1. C12H13CdNO6S2 (space group #4): r2SCAN + SOC r²SCAN bandgap including SOC 4.08 eV
2. MgSn2Se4 (space group #12): r2SCAN + SOC r²SCAN bandgap including SOC 0.49 eV
3. Cu2ZrSeS2 (space group C2/m): r2SCAN + SOC r²SCAN bandgap including SOC 0.43 eV
4. K2MgMo2O8·2H2O (space group #2): r2SCAN + SOC r²SCAN bandgap including SOC 4.81 eV
5. RbHIF7 (space group #2): r2SCAN + SOC r²SCAN bandgap including SOC 5.06 eV
6. gallium(III) telluride (Ga2Te3) (space group #44): r2SCAN + SOC r²SCAN bandgap including SOC 0.55 eV; vs expt.: Ga2Te3 (F-43m): band gap 1.1 eV (298 K)
7. KBaIrH6 (space group F-43m): r2SCAN + SOC r²SCAN bandgap including SOC 3.02 eV
8. HgZrF6 (space group #225): r2SCAN + SOC r²SCAN bandgap including SOC 4.39 eV
9. C10H16Br4Se (space group #15): r2SCAN + SOC r²SCAN bandgap including SOC 3.04 eV
10. C11H11Cl2N3O3 (space group P-1): r2SCAN + SOC r²SCAN bandgap including SOC 2.78 eV
11. strontium yttrium tantalate (Sr2YTaO6) (space group #12): r2SCAN + SOC r²SCAN bandgap including SOC 4.30 eV; vs expt.: Sr2YTaO6 (P21/c): optical gap 4.7 eV (at room temperature, from the onset of optical absorption)
12. NaSr2InBr6 (space group #146): r2SCAN + SOC r²SCAN bandgap including SOC 3.60 eV